Calculated properties

Compound  Symmetry  Theory  Volume per atom [Å³ per atom]  observed
RaCr(AsO4)2  C2/m  r2SCAN+U  14.6  -
tetragonal Mg1 Ni2 Zn1  P4/mmm, tetragonal  DFT-r2SCAN  12.4  -
trigonal F9 Ga1 K3 Li2  P3̄m1, trigonal  DFT-r2SCAN  12.4  -
orthorhombic Pt4 Y11 Zn9  Cmmm, orthorhombic  DFT-r2SCAN  22.0  -
tetragonal Bi2 La1 Rh2  P4/nmm, tetragonal  DFT-r2SCAN  23.6  -
tetragonal Co1 Mn2 N1 Zn1  P4/mmm, tetragonal  DFT-r2SCAN  11.7  -
tetragonal Ag1 Ba1 Pt1 Sn2  P4/nmm, tetragonal  DFT-r2SCAN  25.4  -
La3AlGe  Fmmm  DFT-r2SCAN  28.6  -
triclinic C₁₄H₈O₂N₂Br₂  P1̄, triclinic  r2SCAN+rVV10  10.8  volume 11.17 Å³/atom (153 K, diffraction)
NdPaN2Se  I4mm  DFT-r2SCAN  19.2  -
AcCrMoO6  P312  r2SCAN+U  13.7  -
K2MgZnP2  Ibam  DFT-r2SCAN  23.6  -
tetragonal Al3 La2 Zn5  P4̄m2, tetragonal  DFT-r2SCAN  19.9  -
tetragonal Au1 Ca4 Rh1  P4/mmm, tetragonal  DFT-r2SCAN  28.8  -
monoclinic Cu1 Pd1 Sn2  P2₁/m, monoclinic  DFT-r2SCAN  18.7  -
BiCuTeO6  Pc  DFT-r2SCAN  12.4  -
C8H10BrN3O2  Cc  r2SCAN+rVV10  9.6  volume 9.86 Å³/atom (100 K, diffraction)
rhombohedral P2 Sb1 Sn4  R3̄m, rhombohedral  r2SCAN+rVV10  24.9  -
tetragonal Al1 F6 Fe1 Li1  P4₂nm, tetragonal  r2SCAN+U  10.5  -
LaRhPdSnSb  P4/nmm  DFT-r2SCAN  22.2  -
monoclinic C₁₀H₂₀CuN₂O₆  P2₁/c, monoclinic  r2SCAN+rVV10  8.9  -
rhombohedral Ba3 Fe1 Se6 U1  R3̄c, rhombohedral  r2SCAN+rVV10  28.6  -
KNaAuSb  Amm2  r2SCAN+rVV10  29.4  -
monoclinic Ag1 Ga3 Zr2  Cm, monoclinic  DFT-r2SCAN  17.9  -
triclinic Ba2 F7 Mo1  P1, triclinic  r2SCAN+U  16.2  -
rhombohedral Po1 Se8 Sn3  R3̄m, rhombohedral  r2SCAN+rVV10  27.5  -
tetragonal Ag2 Au1 Pd1  I4/mmm, tetragonal  DFT-r2SCAN  16.6  -
tetragonal Cu2 Ga2 La1  I4/mmm, tetragonal  DFT-r2SCAN  18.4  -
Sn2SbSe  P4mm  r2SCAN+rVV10  28.2  -
orthorhombic C1 S3 Sc4  Cmmm, orthorhombic  DFT-r2SCAN  16.5  -
rhombohedral C5 Mo1 Zr4  R3̄m, rhombohedral  DFT-r2SCAN  12.4  -
orthorhombic Ce1 F6 La1  Amm2, orthorhombic  r2SCAN+U  13.6  -